HSE06 predicts that HfZrSi2O8 (I-4, No. 82) has a computed lowest direct band-gap energy E_dir of 6.255 eV.
rSCAN gives stishovite (SiO2) (P42/mnm) (remark: doubtful: it includes the strain energy of another functional's geometry) a formation energy from the elements of -2.83 eV/atom. Measurements on it find a formation enthalpy of -874.4 kJ/mol, or -3.0207 eV/atom (stishovite, 298 K).
GGA-PBE predicts that Zr2TiSiO8 (Cmmm, No. 65) (-3% uniaxial strain along [100]) (remark: doubtful) has a conduction-band effective mass of 1.80 mₑ.
MACE-MPA-0 (machine-learned potential) predicts that MnFePtNi (Cmmm, No. 65) has a frequency of the lowest Γ-point optical mode (negative values denote imaginary frequencies) of 77.29 1/cm.
GGA-PBE predicts that Pb2GaNbO6 (P4/mmm, No. 123) has an average volume per atom of 13.0 Å3/atom.
rev-vdW-DF2 predicts that WHf2SiO8 (P3, No. 143) (on the lattice of WGe2SiO8) has a mean NN distance of 1.794 angstrom and a mean first-shell distance at the Hf site of 1.942 angstrom.
r²SCAN gives an atomically thin sheet of CoNiO4 an ionization energy of 8.19 eV.
rev-vdW-DF2 gives Cu2CdSnO4 (I4mm, No. 107) an average volume per atom of 12.7 Å3/atom.
GGA-PBEsol gives SrPbO3 (P3m1, No. 156) an average volume per atom of 14.8 Å3/atom. When SrPbO3 (Pnma) is measured, the volume is 14.54 Å³/atom (diffraction).
PET-MAD-S 1.6 (machine-learned potential) predicts that Rb2SiF6 (Fm-3m, No. 225) (-0.5% uniaxial strain along [111]) has an average volume per atom of 16.5 Å3/atom.
r²SCAN gives GeSi2O6 (C222, No. 21) (+1% uniaxial strain along [001], other dimensions held) (remark: doubtful) a hole conductivity effective mass (directional harmonic mean) of 2.884 mₑ.
PET-OMat-S (machine-learned potential) predicts that NbNiSi (F-43m, No. 216) has a G_H of 58.14 GPa, a VRH-averaged elastic modulus E of 157.5 GPa, an elastic stiffness constant C11 of 256.8 GPa, an elastic stiffness constant C12 of 142.6 GPa, an elastic stiffness constant C44 of 58.82 GPa and a ν (Hill average) of 0.355.